| crystal | symmetry | method | result | experiment |
|---|---|---|---|---|
| BaMnF4 | Cmc21 | r2SCAN+D4 | length of lattice vector a 4.236 angstrom; b-axis lattice constant 15.178 angstrom; unit-cell parameter c 5.978 angstrom | a = 4.22, b = 15.1, c = 6 Å (255 K, diffraction, on the paper's own axes) |
| triclinic copper tungstate | - | vdW-DF-cx | m_spin(Cu) 0.55 μB | ordered moment 0.67 μB (triclinic cuproscheelite, for Cu) |
| B27-titanium monoboride | - | revPBE+D3 | length of lattice vector a 6.005 angstrom; b-axis lattice constant 3.003 angstrom; unit-cell parameter c 4.479 angstrom | a = 6.14, c = 4.57 Å (polycrystal, Debye-Scherrer X-ray powder diffraction, on the paper's own axes) |
| barium nickel fluoride | #36 | r2SCAN+D3 | m_spin(Ni) 1.68 μB | ordered moment 1.96 μB (for Ni, 4.2 K, powder neutron diffraction) |
| Fe2BP3O12 | #176 | DFT-r2SCAN | formation energy -2.23 eV atom⁻¹ | - |
| ytterbium(II) chloride | #61 | r2SCAN+rVV10 | formation energy -2.70 eV atom⁻¹ | formation enthalpy -800 kJ/mol (298 K) |
| In2BaO4 | #14 | r2SCAN+rVV10 | formation energy -2.22 eV atom⁻¹ | - |
| cesium triborate | #19 | vdW-DF3-opt2 | calculated electronic band gap 5.42 eV | optical gap 7.42 eV (absorption edge) |